Simulation summary

We ran LAK on tetragonal AgIr in P4/mmm (remark: doubtful) and found that its maximum atom-resolved spin moment is 1.379 μB.
We ran PBE+D3(BJ) on a two-dimensional crystal of rhombohedral MnBi2Te4 in R-3m (2 layers) and found that its maximum atom-resolved spin moment is 4.171 μB.
We ran PBE on orthorhombic CaMn2O4 in Fddd and found that its maximum atom-resolved spin moment is 3.483 μB. As measured, CaMn2O4 (orthorhombic, Pbcm) has an ordered moment of 3.6 μB (for Mn, 4.2 K).
We ran r2SCAN on a neutral C vacancy in BaC2N2S2 in C2/c (28-atom cell) (remark: doubtful) and found that its maximum atom-resolved spin moment is 0.740 μB.
We ran LDA on a two-dimensional crystal of GeCrTe3 and found that its maximum atom-resolved spin moment is 2.999 μB.
When orthorhombic CrAlO2Cl2 in Pmm2 is calculated with vdW-DF-C09, the maximum atom-resolved spin moment is 2.840 μB.
We ran PBE+U on a two-dimensional crystal of orthorhombic VOCl in Pmmn (1 layer) and found that its maximum atom-resolved spin moment is 1.860 μB.
When cubic NdN in Fm-3m is calculated with r2SCAN, the maximum atom-resolved spin moment is 2.715 μB. As measured, it has an ordered moment of 2.69 μB (for Nd, powder neutron diffraction).